Simulation summary

Hf2MoIn (P4/mmm)
functional: MACE-MPA-0 (machine-learned potential)
remark: without LO-TO splitting
maximum zone-center phonon frequency (no LO-TO splitting): 164 cm⁻¹

HgPbTe$_2$ (#115)
functional: RPA@r2SCAN
formation enthalpy: -0.08 eV/atom

Mo2O3 (R-3c)
functional: PBEsol
V/N: 10.3 Å³ per atom

Mn$_3$CrCoGe$_3$ (#182)
functional: PBEsol+DMFT
max. long-lived d moment (PM state): 2.835 μ_B
largest instantaneous d-electron local moment: 3.171 μ_B

Mg$_2$NaAlSe$_4$ (#121), with the lattice vectors of Mg$_2$AgAlSe$_4$
functional: PBE0
theoretical E$_g$: 4.43 eV

ordered Rb$_{0.8}$Li$_{0.2}$I (#71)
functional: HSE06
theoretical E$_g$: 4.64 eV

BaBiS$_3$ (#2)
functional: PBEsol
theoretical E$_g$: 0.00 eV

Cd$_3$Hg$_2$Se$_4$Te (#44)
functional: SevenNet-l3i5+D3(BJ) (machine-learned potential)
V/N: 30.1 Å³ per atom

Ag2InF5 (Cmcm), -0.5% biaxial strain in the (010) plane
functional: r²SCAN
unit-cell edge length a: 4.211 Å
b-axis lattice constant: 12.64 Å
c-axis lattice parameter: 10.32 Å
D$_{calc}$: 5.145 g/cm3
mean NN distance: 2.131 Å
min. F–1NN distance: 2.043 Å

L12 TiPd$_3$
functional: r²SCAN
formation enthalpy: -0.66 eV/atom
measured: TiPd3 (P63/mmc): formation enthalpy -260 kJ/mol, or -0.6737 eV/atom (powder, direct synthesis calorimetry)

Ba$_4$TeSI$_2$ (#10)
functional: r²SCAN
V/N: 40.5 Å³ per atom

Ta$_5$Nb$_2$ (#139), -4.5% (001) biaxial strain
functional: PBEsol
remark: doubtful: the average over energy may be far from the value at the Fermi level itself, and can even change the other way
mean density of states in a window of roughly ±0.2 eV centred on E$_F$: 1.308 states/eV per atom

Sr$_2$YFeO$_6$ (#225)
functional: r²SCAN
bulk modulus K: 155 GPa

Cu$_3$FeSe$_2$S$_2$ (#35)
functional: PBEsol+DMFT
max. long-lived d moment (PM state): 2.322 μ_B
largest instantaneous d-electron local moment: 2.677 μ_B

Hf2ZrSnS8 (P1), at 1 GPa
functional: r2SCAN+D3(BJ)
theoretical E$_g$: 0.86 eV

C$_2$Br$_3$N (#14), at 1.5 GPa
functional: r2SCAN+rVV10+SOC
conduction-band effective mass: 1.94 mₑ

AgCd$_2$GaO$_4$ (#40)
functional: SCAN+rVV10
reflectance at 589 nm: 12.24 %
index of refraction n for 589 nm light: 1.968
absorption index k at 589 nm: 0.401
index of refraction n for 193 nm light: 1.864
absorption index k at 193 nm: 0.664

Y$_6$CSb$_2$S$_3$ (#12)
functional: PBEsol
mean density of states in a window of roughly ±0.4 eV centred on E$_F$: 0.308 states/eV per atom

Ga$_5$Al$_3$TeSe$_7$ (#156), at 6 GPa
functional: HSE06+D3
theoretical E$_g$: 0.70 eV

SiO$_2$ (#180), +2.4% strain along [0001], no Poisson relaxation
functional: GW (G0W0@PBE)
theoretical E$_g$: 8.61 eV
measured: unstrained SiO2 (phase not stated): band gap 9.0 eV (indirect)

GaAl4Sb2As3 (I-4m2)
functional: HSE06
bulk modulus K: 66 GPa

BAl$_4$AsSb$_4$ (#44)
functional: PET-OMAD-S (machine-learned potential)
V/N: 25.4 Å³ per atom

Fe3CoPdMn (P3m1), at 20 GPa
functional: PBEsol+DMFT
max. long-lived d moment (PM state): 3.115 μ_B
largest instantaneous d-electron local moment: 3.390 μ_B

Nb$_2$NiBi (#11)
functional: HSE06
mean density of states in a window of roughly ±0.2 eV centred on E$_F$: 0.526 states/eV per atom

LaMgBi$_2$ (#139)
functional: r²SCAN
V/N: 30.5 Å³ per atom

Sn4Pb2STe5 (P3m1), +3% uniaxial strain along [11-20]
functional: HSE06
unit-cell edge length a: 4.542 Å
c-axis lattice parameter: 21.55 Å
D$_{calc}$: 6.675 g/cm3
mean NN distance: 2.986 Å
min. S–1NN distance: 2.635 Å
maximum first-shell S–neighbour separation r$_{max}$: 3.281 Å

ordered CdSe$_{0.5}$Te$_{0.5}$ (#31)
functional: r²SCAN
Voigt–Reuss–Hill shear modulus: 14.78 GPa
isotropic Young's modulus in the Voigt–Reuss–Hill (VRH) scheme: 40.03 GPa
polycrystalline Poisson's ratio ν (Hill average): 0.354
polycrystalline longitudinal sound velocity: 3.416 km/s
polycrystalline transverse sound velocity: 1.623 km/s

Lu2OS2 (P21/c)
functional: HSE06
formation enthalpy: -2.76 eV/atom

C$_{10}$H$_9$BrClNO$_2$ (#4)
functional: LDA
conduction-band effective mass: 3.51 mₑ

Hf$_3$Sn (#221)
functional: MACE-MPA-0 (machine-learned potential)
V/N: 21.7 Å³ per atom

Li$_2$TeF$_6$ (#162), P$\bar{3}$1m ordered phase, 33% dissimilar pairs
functional: r²SCAN
V/N: 11.1 Å³ per atom

argyrodite-type Li$_6$PSe$_5$Cl
functional: LDA
formation enthalpy: -0.94 eV/atom